HfSiO4 (space group P2) by DFT (PBEsol) → Debye temperature from elastic constants 268.4 K
TiNbO<sub>4</sub> (space group P-4m2, #115), external pressure of 1.5 GPa by DFT (PBEsol) → density of electronic states g(E) within roughly 0.2 eV on either side of the Fermi level 0.705 states/eV per atom, spin polarization near the Fermi level 83.88 %, largest atomic spin magnetic moment 0.353 μB
InGa<sub>3</sub>N<sub>4</sub> (space group P3m1, #156) by PBE0@PBE → calculated VBM–CBM gap 2.08 eV [measured: In0.25Ga0.75N (alloy, wurtzite, P63mc): band gap 2.71 eV (film, spectroscopic ellipsometry)]
EuAg5 (space group P6/mmm), +1% biaxial strain in the (0001) plane, other dimensions held by DFT (PBE) → average nearest-neighbor distance 2.940 Å, shortest Eu–X distance (X in the first shell) 3.307 Å, longest Eu bond length in the first coordination shell 3.703 Å
ZrSSe (space group P-6m2, #187), in the MoSSe lattice by PBE+D3(BJ) → density of electronic states g(E) within roughly 0.2 eV on either side of the Fermi level 0.571 states/eV per atom
GaAlN<sub>2</sub> (space group P3m1, #156), ordered, space group P3m1, 17% unlike pairs by r2SCAN meta-GGA (remark: doubtful: it includes the strain energy of another functional's geometry) → E<sub>form</sub> -1.10 eV atom⁻¹
SbNbBi<sub>2</sub>Br<sub>2</sub> (space group P-6m2, #187) by PBE+D3(BJ) → volume per atom 25.9 A^3/atom
Sc<sub>2</sub>TaVO<sub>8</sub> (space group I-4, #82), (001) in-plane biaxial strain of -1.5% by r2SCAN+rVV10 → directionally averaged hole effective mass (harmonic mean) 2.171 m_e, strain-induced change in total energy 6.624 meV per atom, average in-plane stress (tensile positive) -6.825 GPa